DFT results

Task: estimate the GGA-PBEsol result for FeCo2Pb (Fm-3m) (on the lattice of FeCo2Ga).
Answer: maximum local spin moment 2.616 Bohr magnetons

In experiments on unstrained MnO (NaCl type, rhombohedrally distorted, R-3m), the ordered moment is 4.7 μB (for Mn).
Q: What does HSE give for manganese oxide (MnO) (R-3m, No. 166) (-3.6% biaxial strain in the (0001) plane)?
A: The maximum local spin moment is 4.497 Bohr magnetons.

Task: estimate the HSE result for Pu2O2S (P-3m1, No. 164) (+1.6% uniaxial strain along [0001]).
Answer: maximum local spin moment 4.956 Bohr magnetons, strain energy Es 1.876 meV/atom and σ (uniaxial, tension positive) 2.152 GPa

Task: estimate the GGA-PBEsol result for magnesium ruthenium iron oxide (Mg2RuFeO6) (R3, No. 146) (R3 order with 23% unlike pairs) (remark: doubtful).
Answer: maximum local spin moment 3.612 Bohr magnetons and energy relative to the R3 ordering with 100% unlike pairs 26.32 meV/atom

Q: What does HSE give for LuVPO (Pmma, No. 51) (+1% biaxial strain in the (100) plane)?
A: The maximum local spin moment is 2.172 Bohr magnetons, the strain energy Es is 2.674 meV/atom and the mean biaxial stress (tension positive) is 2.450 GPa.

Task: estimate the r²SCAN result for cerium silver antimonide (CeAg3Sb2) (P-3m1, No. 164).
Answer: maximum local spin moment 0.906 Bohr magnetons

Q: What does HSE give for Pu2O2Te (P-3m1, No. 164)?
A: The maximum local spin moment is 4.310 Bohr magnetons.

Q: What does mBJ give for H4MnO2Cl2 (C2/m, No. 12) (-1.5% uniaxial strain along [001]) (remark: not the ground state)?
A: The maximum local spin moment is 4.530 Bohr magnetons.

Q: What does MS-PBEl give for the Cr-Ir compound CrIr5 (Cmmm, No. 65) (spins up-up-down)?
A: The maximum local spin moment is 1.755 Bohr magnetons.

In experiments on Fe3Se4 (monoclinic Cr3S4 type, C2/m), the ordered moment is 2.27 μB (powder, for Fe, 4.2 K, neutron diffraction).
Task: estimate the HSE result for iron selenide (Fe3Se4) (P6_3/m, No. 176).
Answer: maximum local spin moment 2.269 Bohr magnetons

Q: What does AM05+SOC give for cesium sodium manganese hydride (Cs2NaMnH6) (P-3m1, No. 164)?
A: The maximum local spin moment is 2.113 Bohr magnetons and the maximum absolute local orbital moment is 0.057 Bohr magnetons.

Task: estimate the HSE12s result for tungsten vanadium tin sulfide (W2VSnS8) (Imm2, No. 44) (-1.5% biaxial strain in the (010) plane).
Answer: maximum local spin moment 1.635 Bohr magnetons